First-principles data

With r2SCAN0, we obtain for Sr$_6$CSeCl$_6$ (P4/mmm, no. 123) a calculated electronic band gap of 0.59 eV.
With PET-OMat-S (machine-learned potential), we obtain for TaNb$_3$As$_2$P$_2$ (C2, no. 5) ((001) plane strained biaxially by +3%) a strain energy of 33.96 meV atom⁻¹ and a mean in-plane stress (negative in compression) of 10.00 GPa.
Calculations on C$_{28}$H$_{24}$N$_2$O$_4$S$_4$ (P$\bar{1}$, no. 2) (pressurized to 2 GPa) with rVV10 (remark: doubtful: the cell isn't fully relaxed) yield a V/N of 9.1 Å³/atom. In experiments on C28H24N2O4S4 (P-1) at ambient pressure, the volume is 10.78 Å³/atom (296 K, diffraction).
Calculations on Na$_2$CrO$_4$ (R$\bar{3}$, no. 148) (biaxially strained by +1% in the (0001) plane, cell otherwise fixed) with DFT-PBEsol yield a strain energy of 0.600 meV atom⁻¹ and a mean in-plane stress (negative in compression) of 0.613 GPa.